## MgY₃N (Pm3̄m)
DFT-PBEsol results
remark: without LO-TO splitting
top zone-centre optical mode: 348 cm^-1

## CrB-type molybdenum monoboride
revTPSS results
mean density of states in a window of roughly ±0.2 eV centred on E_F: 0.450 states/eV per atom
mean magnitude of the group velocity on the Fermi surface: 5.860 10⁵ m/s

## Cd₃SnTe₄ (I4̄2m)
PET-OMat-S (machine-learned potential) results
remark: doubtful: the cell is unstable against strain in DFT
polycrystalline shear modulus in the Voigt-Reuss-Hill approximation: 6.57 GPa
Hill-averaged Young's modulus: 18.44 GPa
elastic modulus C11: 40.47 GPa
elastic modulus C12: 28.08 GPa
elastic modulus C13: 27.38 GPa
elastic modulus C33: 40.72 GPa

## CuGaC4P3N (R3m)
DFT-r2SCAN results
m_h* (harmonic average over directions): 1.936 m_e
maximum zone-centre phonon frequency ω_max of the modelled cell: 2277 cm^-1

## Rb5NaO2Te (P4/mmm)
TM results
ΔH_f: -1.0 eV/atom

## Li₂Ga₂SeTe₃ (C2)
DFT (LDA) results
cell volume per atom: 27 Å3/atom

## Pd₂Ga₃ (P3̄m1)
HSE12s results
remark: without LO-TO splitting
top zone-centre optical mode: 216 cm^-1

## ZnS (zinc sulfide) (P6₃mc), pressurized to 5 GPa
r2SCAN+D3(BJ) results
mean high-frequency relative permittivity: 5.445
static refractive index n(0) averaged over directions: 2.333
linear birefringence (e-ray index minus o-ray index): 0.003
experiment: ZnS (F-43m) at ambient pressure: electronic permittivity = 5.13; ZnS (wurtzite, P63mc) at ambient pressure: size of the birefringence = 0.02; ZnS (zincblende, F-43m) at ambient pressure: refractive index = 2.25 (at 10600 nm)

## CdAs₂ (cadmium diarsenide) (I4₁22), -0.8% uniaxial strain parallel to [110]
PET-OMat-S (machine-learned potential) results
strain energy: 0.245 meV per atom
axial stress under uniaxial loading (tensile positive): -0.366 GPa

## SrSnCl₆ (Fm3̄m)
SevenNet-0 (machine-learned potential) results
ΔH_f: -1.5 eV/atom

## Ir₂NiAu₂ (R3̄m)
optB88-vdW results
remark: doubtful: it includes the strain energy of another functional's geometry
ΔH_f: 0.2 eV/atom

## Rb₄TeSe (P4/mmm)
DFT-HSE06 results
ΔH_f: -1.1 eV/atom

## two-layer pseudowollastonite (calcium metasilicate) (C2/c), under biaxial strain of +1% in the (001) plane
rigid-ion Morse (force field) results
cell volume per atom: 14 Å3/atom
experiment: unstrained CaSiO3 (C2/c): volume = 13.27 Å³/atom (diffraction)

## TaPd (P4/nmm)
DFT-PBEsol results
remark: without LO-TO splitting
top zone-centre optical mode: 196 cm^-1

## β-gallium(III) selenide (Cc), under biaxial strain of +4.5% in the (010) plane, other dimensions fixed
DFT-PBEsol results
remark: without LO-TO splitting
top zone-centre optical mode: 267 cm^-1

## CaAu₂Se₂ (P3̄m1)
HSEsol results
remark: doubtful: the k-points may have missed a band edge, or a crossing of bands
calculated energy gap: 0.2 eV

## In₂Ga₂P₃As (P3m1)
HSE03 results
cell volume per atom: 24 Å3/atom

## AcAg₂BS₄ (I222), -2.4% uniaxial strain parallel to [100]
DFT-r2SCAN results
lattice constant a: 6.426 Å
b: 6.639 Å
length of lattice vector c: 7.514 Å
calculated density: 6.028 g cm⁻³
mean distance to the closest neighbouring atom: 2.233 Å
shortest Ag–neighbor distance in the first coordination shell: 2.536 Å

## EuZn₂GaSi (I4mm)
DFT-HSE06 results
mean density of states in a window of roughly ±0.2 eV centred on E_F: 0.199 states/eV per atom
spin polarization near the Fermi level: -1.96 %
polycrystalline shear modulus in the Voigt-Reuss-Hill approximation: 54.79 GPa
Hill-averaged Young's modulus: 128.0 GPa
elastic modulus C11: 125.2 GPa
elastic modulus C12: 27.88 GPa

## Sc2CuAl3 (R-3m)
DFT-r2SCAN results
ΔH_f: -0.5 eV/atom

## LaBiGa₂O₆ (R3)
DFT (LDA) results
m_h* (harmonic average over directions): 1.546 m_e

## PbSnSTe (C2/m)
HISS results
cell volume per atom: 29 Å3/atom

## TaCu₂Al (P4/mmm), same cell size and shape as TaCo₂Al
WC results
mean magnitude of the group velocity on the Fermi surface: 5.907 10⁵ m/s

## CoAl₂ (I4/mmm)
DFT-r2SCAN results
remark: without LO-TO splitting
top zone-centre optical mode: 476 cm^-1